[GGA-PBEsol] tetragonal Ba₂O₆ScTa in P4/mmm, no. 123, P4/mmm atomic arrangement with 67% mixed pairs: volume per atom = 13.8 A^3/atom
[GGA-PBEsol] PtRh2Ni3Al6 in Pmm2: volume per atom = 12.7 A^3/atom
[PET-MAD-S 1.6 (machine-learned potential)] orthorhombic As₂Cu₃I₂Ta in Cmm2, no. 35, -1.5% (010) biaxial strain: volume per atom = 24.9 A^3/atom
[SevenNet-l3i5+D3(BJ) (machine-learned potential)] orthorhombic ordered Ge₀.₅Sn₀.₅O₂ in Cmmm, no. 65: volume per atom = 11.0 A^3/atom
[rev-vdW-DF2] beta-Hg₂MoO₄: volume per atom = 18.1 A^3/atom
[PET-OMAD-S (machine-learned potential)] tetragonal PS₄Y in I-4, no. 82: volume per atom = 22.1 A^3/atom; vs measured: PS4Y (I41/acd): volume = 22.47 Å³/atom (diffraction)
[PET-OMat-S (machine-learned potential)] monoclinic ordered PtGe₀.₅Si₀.₅ in Pm, no. 6: volume per atom = 15.8 A^3/atom
[GFN1-xTB (tight binding)] CaGa4O7 in C2/c, -1% biaxial strain in the (001) plane: volume per atom = 13.1 A^3/atom; vs measured: unstrained CaGa4O7 (C2/c): volume = 13.36 Å³/atom (diffraction)
[EAM (force field)] TaNi2 in I4/mmm, at 3 GPa (remark: doubtful: it relaxed to a cell whose proportions differ from the given one's by over 8%): volume per atom = 12.4 A^3/atom; vs measured: TaNi2 (I4/mmm) at ambient pressure: volume = 13.11 Å³/atom (diffraction)
[GFN1-xTB (tight binding)] monoclinic As₃Ga₇InP₅ in Cm, no. 8, +1% uniaxial strain parallel to [010]: volume per atom = 23.3 A^3/atom
[GGA-PBEsol] orthorhombic HgIn₂Te₄ in Fmm2, no. 42: volume per atom = 34.2 A^3/atom; vs measured: HgIn2Te4 (I-4): volume = 33.81 Å³/atom (diffraction)
[GGA-PBEsol] hexagonal PbV₃ in P6₃/mmc, no. 194, +0.5% (0001) biaxial strain: volume per atom = 15.8 A^3/atom; vs measured: unstrained PbV3 (Pm-3n): volume = 15.04 Å³/atom (diffraction)
[LDA] hexagonal HfP in P6₃/mmc, no. 194: volume per atom = 17.6 A^3/atom
[PBE+D3(BJ)] trigonal AsBi₂ClLu₂ in P3m1, no. 156, at 1 gigapascals: volume per atom = 26.8 A^3/atom
[PBE+D3(BJ)] orthorhombic PdS₂ in Pbca, no. 61, -1% uniaxial strain parallel to [001]: volume per atom = 18.1 A^3/atom; vs measured: unstrained PdS2 (Pbca): volume = 18.99 Å³/atom (diffraction)
[MACE-MPA-0 (machine-learned potential)] monoclinic C₆Hf₅Nb in C2/m, no. 12, +1% (001) biaxial strain: volume per atom = 12.5 A^3/atom